marcasite CrSb2 / GGA-PBEsol (remark: in its own antiferromagnetic order) / net magnetic moment μ: 0.0 μB per atom [lab value: CrSb2 (I4/mcm): saturation moment per atom = 0.4 μB (saturation moment)]
Th3P4-type Nd3Te4 / vdW-DF2 (remark: 4f moments left out) / net magnetic moment μ: 0.0 μB per atom
Heusler Ru2MnSi (Fm-3m) / MS2 (remark: in its own antiferromagnetic order) / net magnetic moment μ: 0.0 μB per atom
CdCl2-type CoCl2 (R-3m) / vdW-DF-cx (remark: in its own antiferromagnetic order) / net magnetic moment μ: 0.0 μB per atom
pyrite-type NiS2 (Pa-3) / HSE06+D3 (remark: D3 may have made this false; in its own antiferromagnetic order) / net magnetic moment μ: 0.0 μB per atom
CsMnBr3 (P63/mmc) / vdW-DF3-opt2 (remark: in its own antiferromagnetic order) / net magnetic moment μ: 0.0 μB per atom
USi2 (I41/amd) / RPBE (remark: in its own antiferromagnetic order) / net magnetic moment μ: 0.0 μB per atom
lawrencite (FeCl2) (R-3m) / PBE+D3 (remark: D3 may have made this false; in its own antiferromagnetic order) / net magnetic moment μ: 0.0 μB per atom [lab value: saturation moment per atom = 1.467 μB (single crystal, in a saturating field, 4.2 K, saturation magnetisation above the metamagnetic transition)]
LaCoGe3 (I4mm) / rVV10 / net magnetic moment μ: 0.0 μB per atom
Cu2CoSnS4 (I-42m) / vdW-DF2 (remark: in its own antiferromagnetic order) / net magnetic moment μ: 0.0 μB per atom
tetragonal U3Si / B3LYP / net magnetic moment μ: 0.4 μB per atom
GdSi (Pnma) / HSE / net magnetic moment μ: 3.7 μB per atom [lab value: saturation moment per atom = 3.65 μB (single crystal, in a saturating field, 4.2 K, pulsed-field magnetization up to 40 T)]